Calculated properties

When Ru2Co5Ge2Si2 [P3m1] is calculated with MS2, the calculated band gap is 0.00 eV.

We ran DFT (r2SCAN) on the (100) surface plane of ZrTaIr2Si2 [Pmn21, no. 31] (t_film = 7.7 Å) and found that its calculated band gap is 0.00 eV.

When Ca2Cl3Br [P-6m2, no. 187] is calculated with revPBE+D3(BJ), the calculated band gap is 4.38 eV.

When the (110) surface plane of HgTe [F-43m, no. 216] (t_film = 11.5 Å) is calculated with hybrid DFT (HSE06), the calculated band gap is 1.01 eV. Experimentally, bulk HgTe (F-43m) has a band gap of 0 eV (a semimetal, at an unstated temperature).

We ran DFT (PBEsol) on Mg2Ag [I4/mmm, no. 139] and found that its calculated band gap is 0.00 eV.

When the (010) surface of SnSiO4 [Cmmm] (9.7 Å film) is calculated with PBE0@PBE, the calculated band gap is 3.93 eV.

When a two-dimensional structure of BiSbTe3 [C2/m, no. 12] (1-layer) is calculated with PBE+D3, the calculated band gap is 0.89 eV.

We ran DFT (LDA) on a two-dimensional structure of HfZr2TiSe8 [P2/m, no. 10] (2 layers thick) (remark: doubtful: the gap is so narrow that the bands may be crossed or inverted) and found that its calculated band gap is 0.10 eV.

We ran HSE06@PBE on the (001) surface plane of GeO2 [P43212, no. 96] (t_film = 5.5 Å) and found that its calculated band gap is 3.74 eV. When bulk GeO2 (amorphous) is measured, the optical gap is 5.63 eV.

When the (11-20) surface plane of β-CuCl (t_film = 9.3 Å) is calculated with DFT (PBEsol), the calculated band gap is 1.28 eV. In the lab, bulk CuCl (phase not stated) shows a band gap of 3.4 eV (4.2 K, direct, at liquid helium temperature).

We ran PBE+D3(BJ) on the (010) surface of Sb4Se3Te3 [C2/m] (8.3 Å film) and found that its calculated band gap is 1.07 eV. As measured, bulk Sb2Se1.5Te1.5 (alloy) has an optical gap of 0.09 eV (optical properties).

When the (110) surface plane of rock-salt KCl [Fm-3m, no. 225] (t_film = 9.0 Å) is calculated with DFT (PBE), the calculated band gap is 4.34 eV. In the lab, bulk KCl (NaCl structure, Fm-3m) shows a band gap of 8.5 eV (approximate value).